Crystal, Space group, System, experiment, Functional, Remark, Result
SiGeO4, Pmn2_1, -, -, MS2, doubtful: it includes the strain energy of another functional's geometry, E_form -2.31 eV per atom
WMoS3Te, P3m1, -1.5% biaxial strain in the (0001) plane, -, PET-OMat-S+D3(BJ) (machine-learned potential), -, volume per atom 18.6 Å^3/atom
HfMoSe4, P2/m, -, -, PBE+D3(BJ), -, "density ρ 7.721 g/cc; average nearest-neighbor distance ⟨dNN⟩ 2.583 Å; length of lattice vector a 6.026 Å; lattice constant b 3.472 Å; lattice parameter c 6.068 Å; ∠(a, c) of the conventional cell 90.12 deg"
C15 ZrMo2, Fd-3m, "+1.6% biaxial strain in the (001) plane, other dimensions held", -, DFT (PBEsol), -, minimum optical phonon frequency ω_min at the Γ point (imaginary modes negative) 160.4 cm⁻¹
Al3PAs2, I-4m2, "uniaxial ε_[100] = +2.25%, ε⊥ = 0", -, GFN1-xTB (tight binding), -, energy relative to the unstrained structure 3.842 meV/atom; uniaxial stress σ (positive in tension) 2.465 GPa
HfZr2SnO8, Amm2, biaxially strained by +0.5% in the (010) plane, -, DFT (PBE), -, distance from Sn to its farthest first-shell neighbor 2.087 Å; perpendicular strain ε⊥ along the (010) normal -0.456 %
rock-salt RbF, -, -, highest zone-centre phonon 156 cm⁻¹ (far-infrared reflection), DFT (PBE), without LO-TO splitting, top zone-centre optical mode 134 cm⁻¹
BaCaBi2Sb2, Cm, -, -, DFT (PBE), -, volume per atom 35.8 Å^3/atom
Al5P3As2, I-4m2, -, -, DFT-LDA, -, "theoretical direct gap Eg,dir 1.540 eV"
TiTaCo6, P4/mmm, -, -, DFT-LDA, -, bulk modulus K 276 GPa
Ga2SbAs, Pmm2, -, -, MACE-MPA-0 (machine-learned potential), -, volume per atom 26.7 Å^3/atom
Sc3Ga2AlN6, Cm, -, -, DFT (PBEsol), doubtful: it includes the strain energy of another functional's geometry, E_form -1.29 eV per atom
cubic perovskite RbZnF3, Pm-3m, -, -, DFT (PBEsol), -, "theoretical direct gap Eg,dir 5.170 eV"
Zr2SSe2Te, P3m1, uniaxial strain ∥ [1-100]: +1%, -, PBE+D3(BJ), -, mean transverse strain ε_trans -0.331 %
hexagonal ZnSe, -, -, "ZnSe (F-43m): shear modulus 29.1 GPa, Young's modulus 70 GPa", PET-OMAD-S (machine-learned potential), -, Hill shear modulus 29.04 GPa; VRH Young's modulus 75.71 GPa; elastic constant C11 106.1 GPa; elastic constant C12 49.12 GPa; elastic constant C13 36.73 GPa; elastic constant C33 120.3 GPa
La2ScGaO6, P2_1/c, -, -, MACE-MPA-0 (machine-learned potential), -, bulk modulus K 159 GPa
MgZnSn2O6, Pm, +1.5% uniaxial strain along [010], -, DFT (PBEsol), doubtful, reciprocal of the direction-averaged inverse hole effective mass 0.823 m_0
Zr3Ge3N8, C2, biaxially strained by +1% in the (100) plane, -, DFT (PBEsol), -, volume per atom 12.7 Å^3/atom
ScCu2InO4, P-3m1, biaxially strained by +2% in the (0001) plane, -, GW (G₀W₀@PBE), -, "theoretical direct gap Eg,dir 2.128 eV"
CdZn3S2Te2, P-4m2, +1.6% biaxial strain in the (001) plane, -, Stillinger-Weber (force field), -, volume per atom 25.3 Å^3/atom
Ti2Ag, I4/mmm, -, -, rev-vdW-DF2, -, volume per atom 17.1 Å^3/atom
LiPtGa2, Fm-3m, -, -, DFT-LDA, -, E_form -0.67 eV per atom
hcp Ag, -, -, Ag (Fm-3m): bulk modulus 101 GPa, DFT (PBEsol), -, bulk modulus K 117 GPa
PbZnSSe, P-6m2, lattice parameters set to SnZnSSe values, -, rev-vdW-DF2, -, average nearest-neighbor distance ⟨dNN⟩ 2.521 Å; mean bond length between the Pb site and its 3 nearest neighbours 2.783 Å
WS3, Pm-3m, -, -, PW91, doubtful: it includes the strain energy of another functional's geometry, E_form -0.01 eV per atom
BaZnOS, Cmcm, -, -, DFT (PBEsol), without LO-TO splitting, top zone-centre optical mode 600 cm⁻¹
Ir2CoAl, P3m1, -, -, DFT (PBE), -, theoretical band gap Eg 0.00 eV
ZnO, P42/mnm, -, "ZnO (zincite, P63mc): formation enthalpy -83.7 kcal/mol (298 K)", PBE+D2, doubtful: it includes the strain energy of another functional's geometry, E_form -1.45 eV per atom
Ti5NbN6, P-3m1, +0.75% uniaxial strain along [1-100], -, SevenNet-0 (machine-learned potential), -, volume per atom 9.9 Å^3/atom
SnSi7Ge8, P-4m2, P = 6 GPa, -, DFT (PBE), -, theoretical band gap Eg 0.21 eV
SrBaRu2O6, P4/mmm, -, -, r2SCAN meta-GGA, doubtful: it includes the strain energy of another functional's geometry, E_form -2.06 eV per atom
Ga2AlPSb2, Imm2, -, -, DFT-LDA, -, "theoretical direct gap Eg,dir 0.277 eV"